First-principles data

At the GGA-PBEsol level, Ga2Al7P3As6 (space group #8) (-3% uniaxial strain parallel to [100]) shows a longest As–X distance (X = first-shell neighbor) of 2.454 Å and an average lateral strain of 0.796 %.
When MoWS2Se2 (alloy, P63/mmc) is measured, the optical gap is 1.74 eV (nanostructure, UV-Vis absorbance). At the HSE06@PBE level, MoWS2Se2 (space group #187) (-0.5% uniaxial strain parallel to [1-100]) shows a theoretical band-gap energy of 1.05 eV.